{"formula": "TaNb2N3", "sg": "Cm", "xc": "DFT (PBE)", "DOS within ~0.2 eV of EF [states/eV per atom]": 0.082}
{"formula": "WTi3O8", "sg": "C2/m, #12", "case": "biaxially strained by +0.75% in the (010) plane", "xc": "DFT (PBE)", "magnetic moment [μB/atom]": 0.1}
{"formula": "AlGa3N4", "sg": "P-43m, #215", "xc": "LAK", "mean atomic volume [Å3/atom]": 11}
{"formula": "BaHBr", "sg": "P4/nmm, #129", "xc": "HSE06@PBE", "theoretical Eg^dir [eV]": 4.224}
{"formula": "BaGa2H2", "sg": "P-3m1, #164", "case": "uniaxially strained by +3% along [0001]", "xc": "r2SCAN+rVV10", "DOS within ~0.2 eV of EF [states/eV per atom]": 0.053, "strain energy Es [meV per atom]": 2.533, "uniaxial stress (tension positive) [GPa]": 1.754}
{"formula": "InS", "case": "sheet, +1.5% uniaxial strain in its plane, at right angles to a shortest lattice vector, other dimensions held", "xc": "DFT (PBEsol)", "electron affinity χ [eV]": 4.5}
{"formula": "rock-salt CeTe", "xc": "SCAN", "remark": "doubtful: the cell isn't fully relaxed", "theoretical band gap [eV]": 0.0}
{"formula": "Mo4MnFeB4", "sg": "P4/m, #83", "case": "biaxially strained by +3% in the (001) plane", "xc": "DFT (PBEsol)", "lattice strain perpendicular to the (001) planes [%]": -2.310}
{"formula": "AuCd2", "sg": "Fm-3m, #225", "xc": "DFT (PBE)", "DOS within ~0.2 eV of EF [states/eV per atom]": 0.410, "mean Fermi speed [10⁵ m/s]": 10.87}
{"formula": "YLuO3", "sg": "P63/mmc, #194", "xc": "DFT (PBE)", "theoretical band gap [eV]": 3.2}
{"formula": "Bi2Ru2O7", "sg": "Fd-3m, #227", "case": "-1.5% (110) biaxial strain, out-of-plane dimension fixed", "xc": "DFT-LDA", "strain energy Es [meV per atom]": 8.800, "half-trace of the in-plane stress tensor (compression negative) [GPa]": -7.882}
{"formula": "β-Li2SO4", "case": "uniaxially strained by -2.25% along [010]", "xc": "MACE-MPA-0 (machine-learned potential)", "strain energy Es [meV per atom]": 1.139, "uniaxial stress (tension positive) [GPa]": -1.280}
{"formula": "SnCdTiTe4", "sg": "R3m", "xc": "rVV10", "magnetic moment [μB/atom]": 0.1}
{"formula": "Ga2Al2GeO8", "sg": "C2/m, #12", "case": "uniaxially strained by +1% along [010]", "xc": "HSE06@PBE", "theoretical band gap [eV]": 4.8}
{"formula": "TiTaAl6", "sg": "Cmmm, #65", "xc": "PET-MAD-S 1.6 (machine-learned potential)", "remark": "without LO-TO splitting", "top zone-centre optical mode [cm^-1]": 373}
{"formula": "AlSb", "xc": "MS2", "mean atomic volume [Å3/atom]": 29, "measured": "volume = 28.86 Å³/atom (diffraction)"}
{"formula": "Cd3Se2Te", "sg": "Cmc21, #36", "case": "uniaxially strained by -2.4% along [100]", "xc": "PET-OMAD-S+D3(BJ) (machine-learned potential)", "mean atomic volume [Å3/atom]": 29}
{"formula": "TaMoC2", "sg": "P-6m2, #187", "case": "at 3 GPa", "xc": "DFT (PBE)", "DOS at the Fermi level [states/eV per atom]": 0.366, "mean Fermi speed [10⁵ m/s]": 4.741}
{"formula": "HfNbC2", "sg": "P4/mmm, #123", "xc": "DFT (r2SCAN)", "frequency of the lowest Γ-point optical mode (negative values denote imaginary frequencies) [cm^-1]": 187.7}
{"formula": "Pb2ZrTiO4S2", "sg": "I4mm, #107", "xc": "DFT (r2SCAN)", "remark": "doubtful: it includes the strain energy of another functional's geometry", "formation energy per atom [eV atom⁻¹]": -2.2}
{"formula": "Li3Cd", "sg": "Fm-3m, #225", "xc": "PET-OMat-S (machine-learned potential)", "G_VRH [GPa]": 7.39, "E_VRH [GPa]": 19.94, "C11 [GPa]": 24.64, "C12 [GPa]": 20.71, "C44 [GPa]": 16.38, "ν_VRH": 0.349}
{"formula": "Li7Mg", "sg": "P-6m2, #187", "case": "biaxially strained by +0.8% in the (0001) plane", "xc": "DFT (PBEsol)", "a-axis length [angstrom]": 6.123}
{"formula": "Ti2CH", "sg": "R-3m, #166", "xc": "DFT (PBEsol)", "ρ [g/cc]": 4.649, "avg. NN distance rNN [angstrom]": 2.113, "a-axis length [angstrom]": 3.074, "c lattice constant [angstrom]": 14.24, "mean Ti-site bond distance (CN = 6) [angstrom]": 2.136}
{"formula": "VFeNi6", "sg": "Fm-3m, #225", "xc": "PET-OMat-S (machine-learned potential)", "frequency of the lowest Γ-point optical mode (negative values denote imaginary frequencies) [cm^-1]": 124.3}